NiZrGe (Pnma, #62)
functional: r²SCAN
crystallographic density D_x: 7.928 g cm⁻³
mean nearest-neighbor separation: 2.520 Å
lattice constant a: 6.561 Å
cell parameter along the b axis: 3.878 Å
lattice constant c: 7.329 Å
average distance d_avg from Ni to the 4 nearest atoms: 2.450 Å
experimental value: a = 6.553, b = 3.883, c = 7.36 Å (quoted from experiment, on the paper's own axes)

Ir4CoPtNi2 (P-4m2), 1 + 1 superlattice
functional: PBEsol
mean atomic volume: 12.8 Å³ per atom

cubic boron monoarsenide (F-43m, #216)
functional: HSE06
calculated E_gap: 1.86 eV
experimental value: band gap 1.83 eV (zincblende, single crystal, UV-Vis transmission)

strontium trisulfide (Aea2, #41)
functional: HSE06
mean atomic volume: 25.5 Å³ per atom

SnFeNbLi (F-43m, #216)
functional: HLE16
remark: doubtful
hole effective mass (harmonic mean over directions): 1.132 m₀

AlNb (I41/amd, #141)
functional: PET-OMat-S (machine-learned potential)
mean atomic volume: 17.2 Å³ per atom

CoScBC (Pmm2, #25), superlattice, 1/1 stacking
functional: HSE06
heat of formation: -0.19 eV atom⁻¹

ordered Zr0.5Hf0.25Ti0.25Si (P21, #4), superlattice, 2/2 stacking
functional: LAK
remark: doubtful: it includes the strain energy of another functional's geometry
heat of formation: -0.81 eV atom⁻¹

ScRbSe2 (R3m, #160)
functional: HSE06
hole effective mass (harmonic mean over directions): 0.473 m₀

SnTiSe2S2 (P2/m, #10), superlattice, 2/2 stacking
functional: HSE06+D3(BJ)
remark: doubtful: it includes the strain energy of another functional's geometry
heat of formation: -0.88 eV atom⁻¹

ordered Zr0.5Ti0.5GeO4 (I-4m2, #119), superlattice, 1/1 stacking
functional: HSE06
mean atomic volume: 11.1 Å³ per atom

MgCaRbCsSb2 (Pm, #6), superlattice, 2/2 stacking
functional: DD-r2SCANH
calculated E_gap: 2.13 eV

CoInSn (P4/nbm), 2 + 2 superlattice
functional: r²SCAN
electronic DOS in a window of about ±0.4 eV centered on the Fermi energy: 0.596 states/eV per atom
Hill-averaged shear modulus G_H: 53.61 GPa
aggregate Young's modulus Y (VRH): 135.7 GPa
Poisson's ratio (Voigt–Reuss–Hill average): 0.266
longitudinal wave velocity of the polycrystalline aggregate: 4.380 km/s
isotropic aggregate V_S: 2.474 km/s

LuScMn2Ru2Si2Ge2 (C222), 1 + 1 superlattice
functional: vdW-DF2
net spin moment: 0.55 μB per atom

ordered SrMg0.5Zn0.5PF (P21/m, #11), superlattice, 2/2 stacking
functional: HSE06
calculated E_gap: 2.31 eV

V3Hf (P4/nmm, #129)
functional: MN15-L
electronic DOS in a window of about ±0.4 eV centered on the Fermi energy: 1.415 states/eV per atom